Computed values

Within DFT-r2SCAN, Ca2MgSn [P4/mmm] is found to have an average atomic basin volume of calcium from Bader analysis of 16.2 Å3, an average atomic basin volume of magnesium from Bader analysis of 28.9 Å3 and an average atomic basin volume of tin from Bader analysis of 52.2 Å3. Mg2Ge3O8 [#12] was studied in DFT-HSE06, where its theoretical smallest valence-to-conduction band separation at the same k-point equals 5.60 eV and its bandgap calculated with spin–orbit coupling (SOC) equals 5.32 eV. TlCr2SnO8 [C2/m] was studied in r2SCAN+U, where its electric field gradient V_zz at Tl equals -11.3 ×10²¹ V/m², its thallium electric field gradient (EFG) asymmetry parameter equals 0.18, its electric field gradient V_zz at Cr equals 4.85 ×10²¹ V/m², its chromium electric field gradient (EFG) asymmetry parameter equals 0.28, its unsigned quadrupole coupling constant (QCC) of Cr equals 17.6 MHz and its maximum chromium nuclear quadrupole resonance (NQR) frequency equals 8.91 MHz. Within DFT-r2SCAN, MnNi4Pd [#216] is found to have a L* of 81, a CIE 1976 a* coordinate of 3, a colour coordinate b* of 0.00 and a C* of 3. Sc4BiS2 [#63] was studied in DFT-r2SCAN, where its 3p orbital population per S atom (occupied states) equals 4.7 and its E_F-referenced center of mass of the occupied S 3p partial DOS equals -5.60 eV. Co2AlGe2 [P-3m1] was studied in DFT-r2SCAN, where its unsigned quadrupole coupling constant (QCC) of Al equals 14.5 MHz, its maximum aluminum nuclear quadrupole resonance (NQR) frequency equals 4.35 MHz, its electric field gradient V_zz at Ge equals -11.2 ×10²¹ V/m², its germanium electric field gradient (EFG) asymmetry parameter equals 0.00, its unsigned quadrupole coupling constant (QCC) of Ge equals 53.1 MHz and its maximum germanium nuclear quadrupole resonance (NQR) frequency equals 8.85 MHz. Within DFT-r2SCAN, Ca2Pd2Pt2As3 [I-4m2] is found to have a 4d orbital population per Pd atom (occupied states) of 9.3, an E_F-referenced center of mass of the occupied Pd 4d partial DOS of -3.07 eV, a 5d orbital population per Pt atom (occupied states) of 9.0, an E_F-referenced center of mass of the occupied Pt 5d partial DOS of -3.38 eV, a 4s orbital population per As atom (occupied states) of 1.7 and an E_F-referenced center of mass of the occupied As 4s partial DOS of -11.86 eV. Within r2SCAN+rVV10, Cs3Rb2KAs2 [#156] is found to have a m_h (∥ ab) of 2.3 m0 and a hole eff. mass (c direction) of 2.8 m0. Experiment gives PtO2 (Pa-3) a bulk modulus of 314 GPa. alpha-PtO2 [P-3m1] was studied in r2SCAN+rVV10, where its dE_g/dP equals -5.3 meV/GPa, its theoretical dE_g/d ln V equals 0.30 eV, its theoretical hydrostatic deformation potential of the lowest direct gap (dE/d ln V) equals -0.53 eV and its bulk modulus B equals 56.3 GPa. Within DFT-r2SCAN, CoNiPd [C2/m] is found to have a shear modulus μ of 79.7 GPa, a Young's modulus E of 211 GPa, a Poisson's ratio σ of 0.33, a ρ of 10.2 g/cm3, a bulk modulus B of 201 GPa and a universal elastic anisotropy index of 1.3. Within DFT-r2SCAN, Mn2Au6In [#12] is found to have a magnetization M of 0.96 μB/atom. BaRhZn2Ga [#123] was studied in DFT-r2SCAN, where its ρ × λ (worst axis) equals 28.8 ×10⁻¹⁶ Ω m².